ZrSeTe (space group #10); r²SCAN+D3(BJ); volume: 28 Å³ per atom
NaH6PO6 (space group P212121), at 2.5 GPa; SevenNet-0 (machine-learned potential); volume: 9 Å³ per atom [experimental value: NaH6PO6 (P212121) at ambient pressure: volume = 9.77 Å³/atom (diffraction)]
Ca₃Ga (space group #123); PET-OMat-S (machine-learned potential); volume: 33 Å³ per atom
In₇GaN₅As₃ (space group #156); SOGGA; volume: 19 Å³ per atom
ordered Mo₀.₅W₂.₅Ir₂Ni (space group #8); r2SCAN; volume: 14 Å³ per atom
AgCu₈In₃ (space group #160); PBEsol; volume: 14 Å³ per atom
Sr₃Pb₃N₂Bi₂ (space group #164), at 4 GPa; r2SCAN; volume: 26 Å³ per atom
Ti₂NbSiGe₅ (space group #5); PBEsol; volume: 15 Å³ per atom
ordered Sc₀.₂₅In₀.₂₅Al₀.₅N (space group #65), at 6 GPa; PET-MAD-S 1.6 (machine-learned potential); volume: 10 Å³ per atom
B6P5As (space group Cm); PBEsol; volume: 12 Å³ per atom
TaNb2WTe8 (space group P-6m2); r²SCAN+rVV10; volume: 27 Å³ per atom
Zr₄Pd₅In (space group #123), +1% uniaxial strain along [110]; r²SCAN+D3(BJ); volume: 18 Å³ per atom